Simulation summary

Q: What does LDA give for Co3CdN (space group Pm-3m, No. 221) (compare: elements)?
A: The volume in the local-density approximation is 10.42 Å³/atom, the formation energy in the local density approximation is -0.160 eV atom⁻¹ and the largest magnetic moment on any atom from DFT-LDA is 0.64 Bohr magnetons.
Experimentally, Co3CdN (Pm-3m) has a volume of 11.34 Å³/atom (diffraction).

Task: estimate the r²SCAN+rVV10 result for CsTi3Sb4Te (space group P6/mmm, No. 191).
Answer: ΔE_f -0.6 eV atom⁻¹